How well do first-principles methods describe AgBr (Fm-3m)?

### Band gap
| source | value | notes |
|---|---|---|
| PBE+rVV10L | 0.61 eV | calculated |
| DFT-PBE | 0.95 eV | calculated |
| DFT (LDA) | 0.37 eV | calculated |
| r²SCAN+D4 | 1.25 eV | calculated |
| DFT-PBEsol | 0.50 eV | calculated |
| experiment | 2.5 eV | powder, UV-vis diffuse reflectance |
| experiment | 2.69 eV | an indirect gap, at 4.2 K, by optical absorption, on a pure crystal |

### Density
| source | value | notes |
|---|---|---|
| DFT (LDA) | 7.151 g/cm³ | calculated |
| experiment | 6.5 g/cm³ | 298 K |
| experiment | 6.47 g/cm³ | single crystal, 293 K |
| experiment | 6473 kg/m³, or 6.473 g/cm³ | cubic, 293 K |

### Lattice constant a
| source | value | notes |
|---|---|---|
| DFT (LDA) | 5.587 Å | calculated |
| experiment | 5.77 Å | fcc |
| experiment | 5.774 Å | fcc |

### Volume
| source | value | notes |
|---|---|---|
| r²SCAN+D4 | 23.77 Å³/atom | calculated |
| DFT-PBE | 25.32 Å³/atom | calculated |
| DFT (LDA) | 21.8 Å³/atom | calculated |
| PET-OMat-S (machine-learned potential) | 24.88 Å³/atom | calculated |
| PBE+rVV10L | 24.07 Å³/atom | calculated |
| experiment | 24.07 Å³/atom | diffraction |

### Highest zone-center phonon (calculated without LO-TO splitting)
| source | value | notes |
|---|---|---|
| DFT (LDA) | 98.12 cm⁻¹ | calculated |
| DFT-PBE | 73.68 cm⁻¹ | calculated |
| PBE+rVV10L | 81.53 cm⁻¹ | calculated |
| PET-OMat-S (machine-learned potential) | 70.03 cm⁻¹ | calculated |
| experiment | 85 cm⁻¹ | 25 K, far-infrared reflection |